gas-phase reaction GaMe2(NEt2) → GaMe2(NHEt) + C2H4 | ωB97M(2)//PBE0-D3(BJ) (remark: not checked against measurements) | ΔH$_{rxn}$ at 298 K 76.2 kJ mol⁻¹
bare α-Al2O3(0001), surface Al atom (bonded to 6 O, and to Si of the adsorbate; 1.2 Å below the adsorbate-free surface's top heavy atom) beside reacted SiBr4 (split into Br3Si (on Al and O) and Br (on Al)), coverage 0.73 per nm² | PBEsol ΔSCF on r²SCAN+rVV10 geometries (remark: its lab check passed, but had no case like this; its calibration, in a metal, may not carry over; other products may be lower) | Al 2p3/2 BE (vs. E$_{vac}$ of the adsorbate-free surface, one-point calibration to experiment) 78.93 eV
c-indium(III) oxide, diffusion of interstitial Ge, path: the lowest for long-range travel, charge +4 | PBEsol (remark: depends on the cell's size; a rival form or path lies close; not checked against measurements) | ΔP$_{min}$, lowest principal value of the transition-state elastic dipole tensor less the orientational average of the ground-state one (P > 0 for expansion) -19.1 eV | second-largest eigenvalue of the migration dipole tensor P$_{sad}$ − ⟨P$_{gs}$⟩, ground state averaged over its orientations, positive sign for dilation 0.4 eV | maximum eigenvalue of the elastic dipole difference P$_{saddle}$ − ⟨P$_{gs}$⟩, with ⟨ ⟩ the average over orientations (positive = expansive) 6.3 eV
scandium trialuminide (Al$_3$Sc) in #221 | PBEsol on r²SCAN geometries | formation enthalpy -0.47 eV/atom; vs experiment: formation enthalpy = -174 kJ/mol, or -0.451 eV/atom (L12 ordered cubic, 300 K)
asymmetric 32° (-3 -2 3)/(-1 -3 8) GB in θ-phase CuAl$_2$ | PBEsol (remark: not checked against measurements; sensitive to the k-points) | GBE 0.48 J/m2
interstitial-type O defect near the boundary of non-crystalline Al$_2$O$_3$ on non-crystalline InGa$_3$Zn$_2$O$_8$, 1.2 Å into the amorphous Al2O3 from interface 2, bonded to 1 Ga + 1 O + 1 Zn at charge +2, bonded to 2 Al + 1 Zn at charge -2 | HSE06 (remark: one site in one model; a metastable level; includes a wider rearrangement of the stack; not converged with the cell's size; this method missed its lab check) | ε(-1/-2) − E$_{VBM}$, a-InGa$_3$Zn$_2$O$_8$ 1.80 eV | E$_c$ − E(-1/-2), amorphous InGa$_3$Zn$_2$O$_8$ 1.06 eV | ε(-1/-2) − E$_{VBM}$, a-Al$_2$O$_3$ 1.45 eV | E$_c$ − E(-1/-2), amorphous Al$_2$O$_3$ 3.99 eV
TiSi in Pnma, (101) surface, outer planes as cut: Ti/Ti/TiSi/Si at depths of 0.0/0.4/1.4/1.8 Å, axes: 6.5 × 3.6 × 5.0 Å | RPBE//rev-vdW-DF2 (remark: not checked against measurements) | γ$_{surf}$ (at mid-range chemical potentials) 2.63 J/m2
hexagonal lanthana in #164, substitutional Zn on the La site (Zn$_{La}$), total magnetization (μB): 2 for q = +1, 1 for q = 0 | r2SCAN (remark: the same atoms are lower as another defect; the host itself traps this carrier about as well; this method missed its lab check) | ε(1+/0) − E$_v$ 0.21 eV | E$_c$ − ε(1+/0) 4.01 eV